How well do first-principles methods describe C4H14F4N2O2V (P-1)?

### Volume
| source | value | notes |
|---|---|---|
| experiment | 8.00 Å³/atom | 125 K, diffraction |
| r2SCAN+rVV10 | 7.5 Å³/atom | calculated |